First-principles data

DFT (r2SCAN) gives fluorite-type LuH2 (Fm-3m) (+1% biaxial strain in the (111) plane, other dimensions held) a density of states within about 0.2 eV of the Fermi energy of 0.184 states/eV per atom, a mean Fermi velocity ⟨vF⟩ of 7.608 10⁵ m/s, a strain energy Es of 1.066 meV per atom and an avg. in-plane stress (+ = tension) of 2.445 GPa. DFT (PBE) predicts that CoMgO2 (Cm) has an atomic volume of 12 Å³ per atom. DFT (PBE) gives TaAlCa2O6 (P4/mmm) (remark: doubtful) an average electron effective mass of 0.42 m_0. DFT (PBEsol) gives Co8WTi3 (R3m) a cell length a of 4.624 Å, a unit cell dimension c of 22.65 Å, a mass density of 9.488 g cm⁻³ and an average nearest-neighbor distance ⟨dNN⟩ of 2.430 Å. hybrid DFT (HSE06) predicts that Ge3Si (R3m) ((10-10) plane strained biaxially by -2%) has a calculated energy band gap of 0.8 eV. DFT (LDA) predicts that cubic GaN (ε = +2.25% along [111], all other strain components zero) has a strain energy Es of 6.916 meV per atom and a uniaxial tensile stress (negative in compression) of 9.049 GPa. DFT (PBEsol) predicts that rock salt LaSe has a bulk elastic modulus of 78 GPa. In experiments on LaSe (Fm-3m), the bulk modulus is 74 GPa (powder, synchrotron X-ray diffraction in a diamond anvil cell). DFT (PBE) predicts that Be3HgS3Se (P3m1) has a lowest optical phonon frequency at Γ (imaginary shown as negative) of 22.67 cm-1. DFT (PBE) gives TaYO4 (P2_1) an atomic volume of 12 Å³ per atom. In experiments on TaYO4 (P2/c), the volume is 12.25 Å³/atom (diffraction). DFT (LDA) gives Cu2Au (P-3m1) (uniaxial strain ε = -2% along [0001]) (remark: without LO-TO splitting) a highest phonon wavenumber at q = 0 (without LO–TO splitting) of 260 cm-1. PET-OMAD-S (machine-learned potential) predicts that AlLiPBr (R3m) (remark: without LO-TO splitting) has a highest phonon wavenumber at q = 0 (without LO–TO splitting) of 530 cm-1. DFT (LDA) gives Ni2Ir3CoSi3 (I-4m2) a net magnetization of 0.1 Bohr magnetons per atom. SevenNet-0 (machine-learned potential) gives ZrHfO4 (P-4m2) a lowest optical phonon frequency at Γ (imaginary shown as negative) of 35.02 cm-1. MACE-MPA-0 (machine-learned potential) gives AlB2 (P6/mmm) an atomic volume of 8 Å³ per atom. DFT (PBE) predicts that Sn2Zn3Ag3 (Pmm2) (applied [010]–[001] shear of +3.38%) (remark: doubtful) has a maximum first-shell Ag–neighbour separation r_max of 3.361 Å. DFT (PBEsol) predicts that VO2 (I4/mmm) ((100) plane strained biaxially by -0.5%) has a net magnetization of 0.3 Bohr magnetons per atom.